First-principles data

[r2SCAN meta-GGA] Mg2ZnO3 (space group Immm) (remark: without LO-TO splitting): highest Γ-point phonon frequency = 505 1/cm
[DFT (PBEsol)] Os3As2 (space group P-3m1) (remark: without LO-TO splitting): highest Γ-point phonon frequency = 274 1/cm
[rev-vdW-DF2] ScPtPdIn (space group F-43m), ε_biax = -3.6% in the (111) plane (remark: without LO-TO splitting): highest Γ-point phonon frequency = 241 1/cm
[DFT (PBEsol)] Na4OCl2 (space group I4/mmm) (remark: without LO-TO splitting): highest Γ-point phonon frequency = 445 1/cm
[HSE06 hybrid DFT] delafossite LaCuO2 (space group R-3m), +2% uniaxial strain along [11-20] (remark: without LO-TO splitting): highest Γ-point phonon frequency = 642 1/cm [measured: unstrained LaCuO2 (3-layer polytype, R-3m): highest zone-centre phonon = 652 cm⁻¹ (powder, Raman)]
[r2SCAN meta-GGA] B20 NiSi (space group P213), -1.2% uniaxial strain along [111] (remark: without LO-TO splitting): highest Γ-point phonon frequency = 395 1/cm [measured: NiSi (Pnma): highest zone-centre phonon = 398 cm⁻¹ (film, Raman scattering at room temperature)]
[HSE06 hybrid DFT] In4PNSb2 (space group Amm2) (remark: without LO-TO splitting): highest Γ-point phonon frequency = 427 1/cm
[HISS] Bi2Se2Te (space group I4/mmm) (remark: without LO-TO splitting): highest Γ-point phonon frequency = 193 1/cm [measured: Bi2Se2Te (alloy, rhombohedral tetradymite, mixed Se/Te outer layers, R-3m): highest zone-centre phonon = 165 cm⁻¹ (Raman spectroscopy)]
[DFT (PBEsol)] Pt2Ge (space group I4/mmm) (remark: without LO-TO splitting): highest Γ-point phonon frequency = 232 1/cm
[DFT (PBEsol)] MgBeGeSiAs4 (space group I-4), using the MnBeGeSiAs4 cell parameters (remark: without LO-TO splitting): highest Γ-point phonon frequency = 504 1/cm
[r2SCAN meta-GGA] PtNi3S6 (space group R3) (remark: without LO-TO splitting): highest Γ-point phonon frequency = 369 1/cm
[PET-MAD-S 1.6 (machine-learned potential)] Li2Ga (space group Cmcm), uniaxially strained by +1% along [010] (remark: without LO-TO splitting): highest Γ-point phonon frequency = 410 1/cm
[HSE06 hybrid DFT] Mg2PdPtH8 (space group C2/m) (remark: without LO-TO splitting): highest Γ-point phonon frequency = 2197 1/cm
[r2SCAN meta-GGA] Na2TlNbO4 (space group I-42m) (remark: without LO-TO splitting): highest Γ-point phonon frequency = 806 1/cm
[PBE0] K2TeCl4 (space group I4/mmm) (remark: without LO-TO splitting): highest Γ-point phonon frequency = 265 1/cm
[PET-OMat-S (machine-learned potential)] Ge3Sn3C2 (space group Cm) (remark: without LO-TO splitting): highest Γ-point phonon frequency = 569 1/cm